When LiSrAl3N4 (P-1) is calculated with vdW-DF-cx, the V/N is 11.5 A^3/atom.

When NaYTe4O10 (P42/nbc) (using the r²SCAN-relaxed structure) is calculated with HSE06 with spin-orbit coupling, the theoretical energy gap is 4.46 eV.

When half-Heusler titanium cobalt antimonide is calculated with AM05, the theoretical energy gap is 1.11 eV.

We ran B3LYP on KTP-type thallium titanyl phosphate and found that its static dielectric constant ε0 is 21.5.

When Cd2SiO4 (Fddd) is calculated with r²SCAN+D4, Reuss's bound, as under hydrostatic pressure, the incompressibility is 127 GPa. In experiments on it, the bulk modulus is 119.5 GPa (thenardite structure, high-pressure structure refinement).

When alpha-pentatantalum trisilicide is calculated with rVV10, the unit-cell edge length a is 6.579 angstrom and the unit-cell parameter c is 11.990 angstrom. Experimentally, it has a = 6.516, c = 11.873 Å (experimental value quoted from Jiang and Junru 1988).

We ran AM05 on LuNiSi3 (Cmmm) and found that its formation energy is -0.75 eV atom⁻¹.

We ran B3LYP on calcium metavanadate (C2/m) (remark: it relaxed far from the starting structure; of the electrons alone, at long wavelengths) and found that its refr. index is 1.82 and its optical anisotropy Δn is 0.209.